First-principles data

When tetragonal Zr₂PdCu in P4/mmm, tetragonal is calculated with DFT (PBEsol) (remark: without LO-TO splitting), the highest optical phonon frequency at Γ is 218 1/cm. We ran hybrid DFT (HSE06) on trigonal Al₃BP₃Sb in P3m1, trigonal (at 6 GPa) (remark: without LO-TO splitting) and found that its highest optical phonon frequency at Γ is 613 1/cm. As measured, unstrained CuInSe2 (I-42d) has a highest zone-centre phonon of 212 cm⁻¹ (unpolarised far-infrared reflectivity). When tetragonal copper indium diselenide in P-4m2, tetragonal (-1.5% biaxial strain in the (001) plane) is calculated with DFT (PBEsol) (remark: without LO-TO splitting), the highest optical phonon frequency at Γ is 213 1/cm. When tetragonal ScGa₃Al₂N₆ in P-4m2, tetragonal is calculated with DFT (r2SCAN) (remark: without LO-TO splitting), the highest optical phonon frequency at Γ is 796 1/cm. We ran DFT (r2SCAN) on tetragonal Li₂BaHfO₄ in I-42m, tetragonal (remark: without LO-TO splitting) and found that its highest optical phonon frequency at Γ is 693 1/cm. When cubic AgIBr₆ in Fm-3m, cubic is calculated with SevenNet-0 (machine-learned potential) (remark: without LO-TO splitting), the highest optical phonon frequency at Γ is 131 1/cm. When tetragonal Ir₅Ni in P4/mmm, tetragonal (-1% biaxial strain in the (110) plane) is calculated with DFT (PBEsol) (remark: without LO-TO splitting), the highest optical phonon frequency at Γ is 265 1/cm. We ran PET-MAD-S 1.6 (machine-learned potential) on monoclinic YSAt in P2₁/m, monoclinic (remark: without LO-TO splitting) and found that its highest optical phonon frequency at Γ is 273 1/cm. When PtBiTe in Pmn21 is calculated with hybrid DFT (HSE06) (remark: without LO-TO splitting), the highest optical phonon frequency at Γ is 165 1/cm. When Cd3HgSTe3 in Pm is calculated with DFT (PBEsol) (remark: without LO-TO splitting), the highest optical phonon frequency at Γ is 246 1/cm. We ran PET-OMAD-S (machine-learned potential) on trigonal Ge₂Si₃C₃ in P3m1, trigonal (remark: without LO-TO splitting) and found that its highest optical phonon frequency at Γ is 795 1/cm. We ran MACE-MPA-0+D3(BJ) (machine-learned potential) on rhombohedral Mg₂Cd₅Te₇ in R3m, rhombohedral (remark: without LO-TO splitting) and found that its highest optical phonon frequency at Γ is 252 1/cm. We ran vdW-DF-cx on trigonal sodium selenide in P-3m1, trigonal (remark: without LO-TO splitting) and found that its highest optical phonon frequency at Γ is 183 1/cm. We ran CHGNet 0.3.0+D3(BJ) (machine-learned potential) on trigonal W₃MoS₅Se₃ in P3m1, trigonal (remark: without LO-TO splitting) and found that its highest optical phonon frequency at Γ is 410 1/cm. When cubic MgZn₃Te₄ in P-43m, cubic (+1.5% biaxial strain in the (110) plane) is calculated with DFT (PBEsol) (remark: without LO-TO splitting), the highest optical phonon frequency at Γ is 260 1/cm. When triclinic Ba₃SrN₄Cl₂ in P1, triclinic is calculated with DFT (PBEsol) (remark: without LO-TO splitting), the highest optical phonon frequency at Γ is 1310 1/cm. We ran SevenNet-0 (machine-learned potential) on monoclinic Cd₂Sn₃O₈ in C2/m, monoclinic (remark: without LO-TO splitting) and found that its highest optical phonon frequency at Γ is 599 1/cm. We ran BEEF-vdW on AuCuIn2Se4 in I-4 (remark: without LO-TO splitting) and found that its highest optical phonon frequency at Γ is 193 1/cm. When orthorhombic Ir₂In₂B in Immm, orthorhombic (at 1.5 GPa) is calculated with DFT (r2SCAN) (remark: without LO-TO splitting), the highest optical phonon frequency at Γ is 620 1/cm. When orthorhombic Rb₂Au₂Se₃S in Amm2, orthorhombic is calculated with PET-OMat-S (machine-learned potential) (remark: without LO-TO splitting), the highest optical phonon frequency at Γ is 298 1/cm. In experiments on unstrained MgSiO3 (R-3), the highest zone-centre phonon is 802 cm⁻¹ (powder, 293 K, Raman spectroscopy). We ran DFT (PBEsol) on monoclinic magnesium metasilicate in C2/m, monoclinic (+1.6% biaxial strain in the (001) plane) (remark: without LO-TO splitting) and found that its highest optical phonon frequency at Γ is 1017 1/cm. In the lab, unstrained Sn (β-Sn, I41/amd) shows a highest zone-centre phonon of 132.5 cm⁻¹ (Γ5 mode, neutron scattering). We ran LDA+SOC on white tin (tin) (+0.5% uniaxial strain along [001]) (remark: without LO-TO splitting) and found that its highest optical phonon frequency at Γ is 135 1/cm. We ran rVV10 on W2Se3Te in P3m1 (+3% biaxial strain in the (0001) plane, other dimensions held) (remark: without LO-TO splitting) and found that its highest optical phonon frequency at Γ is 271 1/cm. We ran DFT (PBEsol) on Al4GaAs5 in Imm2 (remark: without LO-TO splitting) and found that its highest optical phonon frequency at Γ is 361 1/cm. We ran DFT (PBEsol) on tetragonal TaNi₂Ga in P4/mmm, tetragonal (remark: without LO-TO splitting) and found that its highest optical phonon frequency at Γ is 238 1/cm. We ran MACE-MPA-0 (machine-learned potential) on monoclinic KLa₂NbO₆ in C2/m, monoclinic (remark: without LO-TO splitting) and found that its highest optical phonon frequency at Γ is 745 1/cm. When Ni3Rh in Pm-3m is calculated with hybrid DFT (HSE06) (remark: without LO-TO splitting), the highest optical phonon frequency at Γ is 297 1/cm. When orthorhombic Sr₃GeO in Imma, orthorhombic is calculated with DFT (PBEsol) (remark: without LO-TO splitting), the highest optical phonon frequency at Γ is 342 1/cm. We ran DFT (PBEsol) on triclinic Ag₄Zn₂Si₂Se₃S₅ in P1, triclinic (+4.5% uniaxial strain along [100], other dimensions held) (remark: without LO-TO splitting) and found that its highest optical phonon frequency at Γ is 476 1/cm. When rhombohedral W₂CoIr₃ in R-3m, rhombohedral is calculated with hybrid DFT (HSE06) (remark: not the ground state; without LO-TO splitting), the highest optical phonon frequency at Γ is 398 1/cm. When monoclinic FrAgCu₂Se₂ in C2/m, monoclinic is calculated with DFT (r2SCAN) (remark: without LO-TO splitting), the highest optical phonon frequency at Γ is 326 1/cm. When marcasite-type ruthenium dinitride is calculated with HSEsol (remark: without LO-TO splitting), the highest optical phonon frequency at Γ is 1095 1/cm.